compound  symmetry  system  functional  volume [A^3/atom]  measured
K2NiF4-type Ca2GeO4  I4/mmm  -  rigid-ion Morse (force field)  12  Ca2GeO4 (Pnma): volume 14.46 Å³/atom (295 K, diffraction)
trigonal GaYP2  P3m1  -  DFT-LDA  25  -
GeSSe  P3m1  -  DFT-LDA  20  -
rhombohedral FeCoNi6  R-3m  -  MEAM (force field)  11  -
cubic Mg2AgCd  Fm-3m  -  DFT (r2SCAN)  19  -
tetragonal TiNbN2  P4/mmm  +1% uniaxial strain along [100]  DFT (PBE)  10  -
PtRhAl4  P4/mmm  +3% uniaxial strain along [100]  DFT (PBEsol)  17  -
B2 MgAg  Pm-3m  -  DFT (PBE)  19  volume 18.00 Å³/atom (diffraction)
rhombohedral CrTaC2  R-3m  spins alternating (11-20) planes  DFT (PBE)  10  -
rock-salt CsCl  Fm-3m  -  PBE+D3  46  volume 43.24 Å³/atom (diffraction)
tetragonal RbCuAlN2  P-4m2  -  MACE-MPA-0 (machine-learned potential)  17  -
BaSrTi2O6  Fm-3m  -  MACE-MPA-0 (machine-learned potential)  13  -
orthorhombic ordered Cd0.1Zn0.9  Amm2  at 5 GPa  DFT (PBEsol)  14  -
tetragonal FeCo2Ni  P4/mmm  -  EAM (force field)  11  -
Mo2Fe  Fmmm  +3% uniaxial strain along [001]  DFT (PBE)  15  -
rhombohedral BaNi2N2O8  R-3  -  CHGNet 0.3.0 (machine-learned potential)  11  -